We ran DFT-r2SCAN on rock-salt CsF in Fm-3m and found that its mean phonon frequency (Cs) is 61 cm-1 and its mean phonon frequency (F) is 150 cm-1.

Measurements on In2S3 (I41/amd) find a linear thermal expansion coefficient of 11.7 10⁻⁶/K (tetragonal beta, ordered-vacancy defect spinel, in the basal plane, 309 to 704 K, temperature-dependent synchrotron powder XRD). We ran DFT-r2SCAN on beta-In2S3 and found that its mean linear thermal expansion (100 K) is 5.4 ppm/K, its mean linear thermal expansion (200 K) is 8.4 ppm/K, its mean linear thermal expansion (300 K) is 9.4 ppm/K, its mean linear thermal expansion (400 K) is 9.8 ppm/K, its mean linear thermal expansion (500 K) is 9.9 ppm/K and its mean linear thermal expansion (700 K) is 10.1 ppm/K.

We ran DFT-r2SCAN on ZrRu4Al3 in P4/mmm and found that its plasma energy (a) is 5.1 eV and its plasma energy (c) is 5.0 eV.

We ran DFT-r2SCAN on YIn(AsO4)2 in I-4m2 (temp. 300 K) and found that its frequency below which heat is carried (50%) is 72 cm-1 and its frequency below which heat is carried (90%) is 192 cm-1.